Calculated properties

## CdSi2 (R-3m)
DFT (LDA) results
E_f: 0.26 eV per atom

## InGaAl2N4 (P-42m), -1.6% uniaxial strain along [001]
DFT-PBEsol results
average transverse strain: 0.589 %

## CoCuAl6 (P-6m2)
EAM (force field) results
atomic volume: 16.6 Å3/atom

## Ga6AlAs7 (R3m), uniaxial ε_[1-100] = +3%, ε_⊥ = 0
DFT-PBEsol results
remark: doubtful: the gap is so narrow that the bands may be inverted
electron effective mass m*: 0.02 m_e

## AgAuSn2 (P-3m1)
PET-OMat-S (machine-learned potential) results
atomic volume: 24.1 Å3/atom

## CuTe (copper(II) telluride) (F-43m)
DFT-PBEsol results
crystallographic density D_x: 6.533 g/cm3
average nearest-neighbour interatomic distance: 2.508 Å
a: 5.792 Å
mean distance between the tellurium site and the 4 closest atoms: 2.508 Å
expt.: CuTe (vulcanite, Pmmn): density 7.1 g/cm³ (calculated from X-ray cell)

## Pb2CeWS6 (P4/mmm)
DFT-PBEsol results
remark: doubtful
net magnetic moment μ: 0.07 μB per atom

## Au4Ag5Sn3 (P3m1)
SevenNet-l3i5 (machine-learned potential) results
remark: without LO-TO splitting
highest optical phonon frequency at Γ: 120 cm^-1

## Ta2Nb4C3 (P-3m1), ε_[1-100] = -0.75%, uniaxial
DFT-PBE results
strain-induced change in total energy: 0.832 meV per atom
σ_uniaxial (tensile > 0): -2.385 GPa

## La2PdNiGa4 (Amm2)
PET-OMat-S (machine-learned potential) results
remark: without LO-TO splitting
highest optical phonon frequency at Γ: 232 cm^-1

## elpasolite cesium sodium indium chloride, -1.6% equibiaxial strain in (001)
HSE06@PBE results
theoretical energy band gap: 4.59 eV
expt.: unstrained Cs2NaInCl6 (Fm-3m): optical gap 4.9 eV (powder, UV-vis absorption)

## SnSi11 (C2)
DFT (r2SCAN) results
atomic volume: 21.1 Å3/atom

## RbNaPb2Cl6 (P4/mmm)
HSEsol results
theoretical minimum direct energy gap: 2.227 eV

## 4H-carborundum, P63mc symmetry prior to optimization
GFN1-xTB (tight binding) results
relative total energy (R3m phase taken as zero): 10.57 meV per atom

## luzonite-type Ga3InN4
DFT-PBEsol results
crystallographic density D_x: 6.401 g/cm3
average nearest-neighbour interatomic distance: 1.984 Å
a: 4.620 Å
mean distance between the indium site and the 4 closest atoms: 2.116 Å

## TiCrCo4 (F-43m), -2.25% (001) biaxial strain, out-of-plane dimension fixed
PW91 results
average DOS within approximately ±0.2 eV of the Fermi level: 1.394 states/eV per atom
spin polarization near the Fermi level: -10.86 %
largest local spin magnetic moment μ_spin: 2.573 Bohr magnetons

## Sr2ZrSnO6 (P4/mmm)
DFT-PBEsol results
bulk modulus B_0: 162 GPa

## WMo2VS8 (P-6m2)
DFT (LDA) results
net magnetic moment μ: 0.00 μB per atom

## Fe2S3 (iron sesquisulfide) (R-3c), ε_[0001] = -1.5%, uniaxial
DFT (r2SCAN) results
remark: doubtful
average DOS within approximately ±0.2 eV of the Fermi level: 0.211 states/eV per atom

## MgZnO2 (P4/mmm), +1.5% uniaxial strain along [110]
DFT-PBEsol results
remark: without LO-TO splitting
highest optical phonon frequency at Γ: 504 cm^-1

## Sn3SiGe4 (P-43m), +0.8% equibiaxial strain in (001)
PET-MAD-S 1.6 (machine-learned potential) results
atomic volume: 27.1 Å3/atom

## cubic perovskite lead zirconium oxide
DFT (LDA) results
electron effective mass m*: 0.27 m_e

## Y2CoGa8 (P4/mmm)
r²SCAN+SOC results
average DOS within approximately ±0.4 eV of the Fermi level: 0.324 states/eV per atom

## AlB4N5 (Cm), at 12 GPa
rev-vdW-DF2 results
distance from Al to its farthest first-shell neighbor: 1.816 Å
relative volume change: -14.69 %